Simulation summary

crystal & space group & system & method & remark & result & experiment \\
\hline
2H-BaNiO3 & P63/mmc & +3% (0001) biaxial strain, out-of-plane dimension fixed & r²SCAN50 & - & calculated band gap 6.13 eV & - \\
Pb2MgSnTe4 & P2/m & - & DFT (r2SCAN) & - & volume 32.1 Å³ per atom & - \\
1T-WS2 & - & - & r²SCAN+D3(BJ) & - & lattice constant a 3.225 Å; lattice constant c 5.973 Å; density 7.655 g/cm³; mean distance to the nearest neighbour 2.415 Å; mean distance from W to its 6 nearest neighbours 2.415 Å & WS2 (tungstenite, hexagonal, P63/mmc): density 7.5 g/cm³ (283 K) \\
Ag2ZnGeSe2Te2 & C2 & - & DFT (LDA) & - & volume 26.1 Å³ per atom & - \\
Na2ScSbSe4 & P2/m & - & DFT-PBEsol & - & lowest optical phonon at the zone centre (negative if imaginary) 63.72 cm⁻¹ & - \\
CaMgC3 & Pmn21 & - & hybrid DFT (HSE06) & doubtful: it includes the strain energy of another functional's geometry & formation energy 0.02 eV per atom & - \\
Sc2SnP & R-3m & - & DFT (r2SCAN) & - & formation energy -1.18 eV per atom & - \\
Nb4WMo & P-3m1 & - & DFT-PBEsol & - & resistivity at 300 K 8.9 μΩ cm & - \\
PoO2 & Fm-3m & (001)-plane biaxial strain: +2% & SOGGA & - & volume 13.7 Å³ per atom & unstrained PoO2 (Fm-3m): volume 15.33 Å³/atom (diffraction) \\
Ti2PtPd & P4/mmm & - & hybrid DFT (HSE06) & - & density of states within about 0.2 eV of the Fermi level 0.810 states/eV per atom; mean Fermi velocity 4.690 10⁵ m/s & - \\
LaPtSi3 & I4mm & - & DFT (r2SCAN) & - & density 7.556 g/cm³; mean distance to the nearest neighbour 2.581 Å; lattice constant a 4.362 Å; lattice constant c 9.661 Å; mean distance from the Si site to its first shell of neighbours 2.504 Å & a = 4.347, c = 9.637 Å (tetragonal BaNiSn3-type, 300 K, powder neutron diffraction) \\
ScLaSi2 & Amm2 & - & SCAN & - & formation energy -0.71 eV per atom & - \\
CaMnF6 & R-3 & -1.5% axial strain in the [0001] direction & DFT (r2SCAN) & - & largest spin moment on one atom 2.569 μB; energy relative to the unstrained cell 0.350 meV/atom; uniaxial stress, positive in tension -0.385 GPa & - \\
zinc-blende AlP & F-43m & - & DFT (r2SCAN) & - & volume 20.5 Å³ per atom & - \\
RbAsTe2 & R3m & - & HSE12s & - & calculated band gap 1.15 eV & - \\
Rb2SeI6 & Fm-3m & - & PET-MAD-S 1.6 (machine-learned potential) & - & formation energy -0.94 eV per atom & - \\
SnCdSeTe & Pmn21 & - & DFT (LDA) & - & density of states within about 0.2 eV of the Fermi level 0.295 states/eV per atom & - \\
AgLaY & Cmcm & - & DFT (r2SCAN) & - & volume 28.4 Å³ per atom & - \\
Ti3RuAg4 & P4/mmm & - & DFT-PBEsol & - & lowest optical phonon at the zone centre (negative if imaginary) 67.02 cm⁻¹ & - \\
CaFeMnP2 & I-4m2 & - & DFT (r2SCAN) & - & elastic constant C33 88.88 GPa; elastic constant C44 75.38 GPa; Poisson's ratio (Hill average) 0.178; longitudinal speed of sound in a polycrystal 6.376 km/s; transverse speed of sound in a polycrystal 3.991 km/s; elastic Debye temperature 534.0 K & - \\
h-BN & P63/mmc & +2.4% biaxial strain in the (0001) plane & GFN1-xTB (tight binding) & - & calculated band gap 3.85 eV & unstrained BN (hexagonal, P63/mmc): band gap 5.8 eV (direct) \\
Cs2KInCl6 & R-3 & - & BLYP & - & mean electronic relative permittivity 2.580; long-wavelength refractive index (mean over directions) 1.606; birefringence (extraordinary less ordinary index) 0.003 & - \\
Bi2SSeCl2 & Cm & - & optPBE-vdW & - & volume 30.2 Å³ per atom & - \\
Zr2SiGeO8 & I-4m2 & (110)-plane biaxial strain: +2% & rMGGAC & - & calculated smallest direct gap 5.500 eV & - \\